DFT results

compound	symmetry	system	observed	functional	remark	result
HfZrGe2O8	P-4m2	-	-	DFT (PBEsol)	-	lowest optical-branch frequency at the BZ center (negative for an imaginary mode) 57.20 cm-1; average high-frequency dielectric constant 4.320; polarization-averaged long-wavelength refractive index 2.079; refractive index difference n_e − n_o 0.017
MnNi	#166	-	MnNi (P4/mmm): volume 11.89 Å³/atom (diffraction)	DFT-LDA	doubtful	volume per atom 10 Å³ per atom
zinc-blende ZnS	F-43m	+1.5% biaxial strain in the (110) plane	unstrained ZnS (F-43m): static permittivity 8.32 (experimental value quoted from earlier work)	DFT (PBEsol)	-	low-frequency dielectric constant 9
Zn4S2SeTe	#156	-	-	PET-OMat-S (machine-learned potential)	-	heat of formation -0.7 eV/atom
CoMnCs2F6	#123	-	CoMnCs2F6 (12R, R-3m): saturation moment per atom 0.199 μB	PBE+U	-	total magnetic moment per atom 0.2 Bohr magnetons per atom
Li2H6SeSO10	P1	+1.6% biaxial strain in the (010) plane, other dimensions held	-	MACE-MPA-0 (machine-learned potential)	-	energy difference ΔE with respect to the unstrained lattice 1.014 meV atom⁻¹; mean biaxial stress (tension positive) 0.886 GPa
W3TaS7Te	#8	-	-	r2SCAN+D3(BJ)	-	N(E) within ~0.4 eV of E_F 0.225 states/eV per atom
Ag3IBr2	#164	-	-	SevenNet-0 (machine-learned potential)	without LO-TO splitting	highest-frequency Γ mode without LO–TO splitting 112 cm-1
HfZrPb2O6	#25	-	-	DFT (PBEsol)	-	electron effective mass 0.32 m_e
CaZn2P2	P-3m1	+2% biaxial strain in the (0001) plane	unstrained CaZn2P2 (P-3m1): volume 19.31 Å³/atom (diffraction)	SCAN	-	volume per atom 19 Å³ per atom
Sn3CoSr5O12	#8	-	-	PBE+U	-	largest on-site spin moment 2.560 μ_B
RePdSe4	#156	at 1.5 GPa	-	rev-vdW-DF2	-	lattice constant a 3.561 Å; unit-cell parameter c 11.14 Å; ρ 8.260 g cm⁻³; mean nearest-neighbour distance 2.521 Å; Pd-site bond length averaged over the 6 nearest neighbours 2.496 Å
La2Ag2ZnSn	Pc	-	-	optB86b-vdW	-	calculated electronic band gap 0.0 eV
GeScInSe4	#119	under biaxial strain of +3% in the (001) plane	-	DFT (PBEsol)	-	lattice constant a 5.637 Å; unit-cell parameter c 10.80 Å; ρ 5.305 g cm⁻³; mean nearest-neighbour distance 2.673 Å; minimum distance from Sc to its nearest neighbors 2.657 Å; longest center-to-vertex distance in the Sc coordination polyhedron 2.819 Å
ZnCdMgO3	#44	+3% [100] uniaxial strain	-	MACE-MPA-0 (machine-learned potential)	-	energy difference ΔE with respect to the unstrained lattice 3.424 meV atom⁻¹; uniaxial stress σ (positive in tension) 2.633 GPa
FeAuKF5	#74	-	-	DFT (r2SCAN)	-	largest on-site spin moment 4.220 μ_B
Ti2PbSiO8	#156	at 1 GPa	-	DFT (r2SCAN)	-	volume per atom 24 Å³ per atom
Fe2MnB2O6	#58	-	-	PBE+U	-	heat of formation -2.2 eV/atom
Sn2CuAgNi4	#166	+1.6% [1-100] uniaxial strain	-	DFT (PBE)	-	unit-cell parameter c 21.21 Å; ρ 9.416 g cm⁻³; mean nearest-neighbour distance 2.574 Å; minimum distance from Cu to its nearest neighbors 2.534 Å; longest center-to-vertex distance in the Cu coordination polyhedron 2.626 Å; average strain perpendicular to the loading direction -0.705 %
TiZrBa2O6	#25	-	-	DFT (PBEsol)	doubtful	hole effective mass (harmonic mean over directions) 1.221 m_e
ordered Ta0.5Nb0.5Co2	#187	-	-	PET-OMat-S (machine-learned potential)	-	volume per atom 13 Å³ per atom
Zn2Ni9Nb	#123	-	-	DFT (PBEsol)	-	largest on-site spin moment 0.398 μ_B
ordered In0.5Ga0.5N	#115	+1.5% [001] uniaxial strain	In0.5Ga0.5N (alloy, wurtzite, P63mc): band gap 1.75 eV (film, 295 K, optical absorption)	HSE06@PBE	-	calculated smallest direct gap 1.299 eV
SnHfS2Se2	#10	under biaxial strain of +0.5% in the (100) plane	-	PBE+D3(BJ)	-	lattice constant a 5.902 Å; unit-cell parameter b 3.713 Å; unit-cell parameter c 6.588 Å; ρ 5.982 g cm⁻³; mean nearest-neighbour distance 2.616 Å; minimum distance from Hf to its nearest neighbors 2.550 Å